DFT (PBEsol) predicts that CoPdNi$_{4}$ (space group Pm) has a volume of 11.2 Å³/atom.

DFT-LDA predicts that Be$_{3}$HgSe$_{4}$ (space group P-43m) has a volume of 19.1 Å³/atom.

r2SCAN meta-GGA gives Ru$_{2}$CoAl$_{3}$ (space group Cmmm) a volume of 12.7 Å³/atom.

Experimentally, C6H28N6S6Sn2 (P-1) has a volume of 11.03 Å³/atom (170 K, diffraction). DFT (PBEsol) gives C$_{6}$H$_{28}$N$_{6}$S$_{6}$Sn$_{2}$ (space group P-1) a volume of 10.9 Å³/atom.

HSE06 hybrid DFT gives spinel germanium nitride a volume of 9.8 Å³/atom.

r2SCAN meta-GGA predicts that ScPt$_{5}$Sb (space group P4/mmm) has a volume of 17.3 Å³/atom.

HSE06 hybrid DFT predicts that Zr$_{2}$W$_{2}$N$_{3}$ (space group C2/m) has a volume of 12.2 Å³/atom.

HSE06 hybrid DFT predicts that K$_{2}$CuCl$_{3}$ (potassium trichlorocuprate(I)) (space group I4/mmm) has a volume of 27.7 Å³/atom.

DFT (PBEsol) gives In3B2Sb5 (space group C2/m) a volume of 23.6 Å³/atom.

DFT (PBEsol) predicts that Au$_{2}$CuAgIn$_{4}$Te$_{8}$ (space group Amm2) has a volume of 31.8 Å³/atom.

r2SCAN meta-GGA gives Sr$_{4}$HgPb$_{2}$ (space group R-3m) a volume of 37.8 Å³/atom.

HSE06 hybrid DFT predicts that Ba2FeCu3Ga10 (space group Cm) (at 7.5 GPa) has a volume of 17.1 Å³/atom.